| Formula | Symmetry | Case | measured | Method | Remark | Result |
|---|---|---|---|---|---|---|
| BaPI | Cc | - | - | PW91 | doubtful: the gap is so narrow that the bands may be crossed or inverted | calculated bandgap energy 0.1 eV |
| rhombohedral BTO | - | +3% biaxial strain in the (0001) plane, other dimensions held | unstrained BaTiO3 (tetragonal, P4mm): band gap = 3.2 eV | GGA-PBE | - | calculated bandgap energy 2.7 eV |
| W7Co | Cmmm | - | - | MACE-MPA-0 (machine-learned potential) | - | Hill shear modulus 112.5 GPa; Hill-averaged Young's modulus 300.7 GPa; Poisson's ratio (Hill) 0.336; polycrystalline longitudinal elastic wave velocity v_l 5.035 km/s; transverse wave speed c_T in a polycrystalline solid 2.502 km/s; θ_D from the mean sound velocity 335.0 K |
| BaHfFe2Si2 | P4mm | -1.6% biaxial strain in the (100) plane | - | GGA-PBE | - | cell length c 7.729 Å; calculated density 6.682 g/cm^3; average nearest-neighbor distance ⟨d_NN⟩ 2.515 Å; shortest bond length from Fe to its first coordination sphere 2.293 Å; first-shell Fe bond distance (max.) 2.789 Å; strain perpendicular to the (100) plane 0.722 % |
| high quartz (silicon dioxide) | - | +1.5% uniaxial strain along [1-100], other dimensions held | - | BKS (force field) | - | strain energy E_s 2.299 meV/atom; uniaxial stress (+ tensile, − compressive) 3.553 GPa |
| Ba2ZrTiO6 | Fm-3m | -1% biaxial strain in the (001) plane | - | r²SCAN | - | strain energy E_s 3.111 meV/atom; mean in-plane stress σ_∥ (positive = tensile) -3.710 GPa |
| Mn2NiLiSb2 | R3m | - | - | GGA-PBEsol | - | formation enthalpy 0.0 eV per atom |
| ordered In0.75Ga0.25 | Cmmm | - | - | DFT-LDA | - | formation enthalpy 0.0 eV per atom |
| TaSbO5 | I4mm | at 5 GPa | - | GGA-PBEsol | - | calculated bandgap energy 2.2 eV |
| ordered Sn0.2Si0.8C | R3m | +4.5% biaxial strain in the (0001) plane | - | GFN1-xTB (tight binding) | - | strain energy E_s 65.57 meV/atom; mean in-plane stress σ_∥ (positive = tensile) 18.40 GPa |
| B-type yttria | - | - | - | GGA-PBEsol | - | relative total energy (Ia-3 phase taken as zero) 30.53 meV/atom |
| PbSiP2 | P3m1 | - | - | GW (G0W0 from PBE) | - | calculated E_g^dir 1.444 eV |
| Ti2HfCN2 | P-3m1 | - | - | GGA-PBE | - | calculated density 8.205 g/cm^3; average nearest-neighbor distance ⟨d_NN⟩ 2.176 Å; a-axis length 3.123 Å; cell length c 7.528 Å; ⟨d_NN⟩ (Hf site, 6-fold coordination) 2.204 Å |
| LaMg2Al3 | P6/mmm | on the lattice of LaPd2Al3 | - | MACE-MPA-0 (machine-learned potential) | - | C44 71.39 GPa; Poisson's ratio (Hill) 0.262; polycrystalline longitudinal elastic wave velocity v_l 6.913 km/s; transverse wave speed c_T in a polycrystalline solid 3.924 km/s; θ_D from the mean sound velocity 486.5 K |
| KSn2NF2 | P-6m2 | at 2 GPa | - | LAK | - | calculated bandgap energy 0.5 eV |
| SRO | I4/mcm | +1% biaxial strain in the (001) plane | unstrained SrRuO3 (Pnma): volume = 12.08 Å³/atom (diffraction) | MACE-MPA-0 (machine-learned potential) | - | volume 13 A^3/atom |
| PtNiGe | I-4m2 | - | - | PET-OMat-S (machine-learned potential) | - | formation enthalpy -0.3 eV per atom |
| MoNiSi | F-43m | - | - | r²SCAN | - | total magnetic moment per atom 0.6 μ_B/atom |
| GePb2 | I-4m2 | - | - | PET-OMat-S (machine-learned potential) | without LO-TO splitting | highest optical phonon frequency at Γ 164 1/cm |
| BiAlO3 | R3m | -2.4% biaxial strain in the (0001) plane | - | HSE06@PBE | - | calculated bandgap energy 4.0 eV |
| Cr3CuN | P-4m2 | on the lattice of Cr3AgN | - | r²SCAN | - | calculated bandgap energy 0.0 eV |
| TiMo2ReS8 | Pmm2 | +0.5% biaxial strain in the (010) plane | - | PBE+D3(BJ) | - | a-axis length 3.202 Å; b 11.66 Å; cell length c 5.551 Å; calculated density 5.468 g/cm^3; average nearest-neighbor distance ⟨d_NN⟩ 2.393 Å; shortest bond length from Re to its first coordination sphere 2.387 Å |
| GdPt2Ga2 | P4/nmm | - | - | PBE+U | - | formation enthalpy -0.9 eV per atom |
| Re2AgIn | P4/mmm | on the lattice of Re2AgAl | - | r²SCAN | - | average nearest-neighbor distance ⟨d_NN⟩ 2.679 Å; ⟨d_NN⟩ (In site, 8-fold coordination) 2.753 Å |
| LaScSi2O7 | C2 | +1.6% biaxial strain in the (010) plane | - | GGA-PBEsol | - | hole effective mass (harmonic mean over directions) 2.323 m_0 |
| strontium dicarbide-I | - | - | - | GGA-PBEsol | - | static relative permittivity 10 |
| L21 Cu2NiSn | - | - | - | GGA-PBE | - | D(E) averaged from about 0.2 eV below to about 0.2 eV above E_F 0.448 states/eV per atom; Fermi-surface average of v_F 7.193 10⁵ m/s |
| strontium fluoride | P4_2/mnm | - | - | PET-MAD-S 1.6+D3(BJ) (machine-learned potential) | - | E − E_fluorite 144.9 meV/atom |
| Li2TiF6 | P42/mnm | - | - | r²SCAN | - | static relative permittivity 8 |
| TiTaCoAl5 | P4/mmm | - | - | SevenNet-l3i5 (machine-learned potential) | - | volume 15 A^3/atom |
| YAg2 | P6/mmm | on the lattice of YGa2 | - | WC | - | D(E) averaged from about 0.2 eV below to about 0.2 eV above E_F 0.716 states/eV per atom; Fermi-surface average of v_F 4.931 10⁵ m/s |
| C14 Laves phase TiFe2 | P6_3/mmc | - | ordered moment = 1.4 μB (for Fe, the largest, on the 6h site, at 4 K) | AM05 | - | D(E) averaged from about 0.4 eV below to about 0.4 eV above E_F 1.334 states/eV per atom; DOS spin polarization near E_F -9.67 %; largest atomic spin magnetic moment 0.876 Bohr magnetons |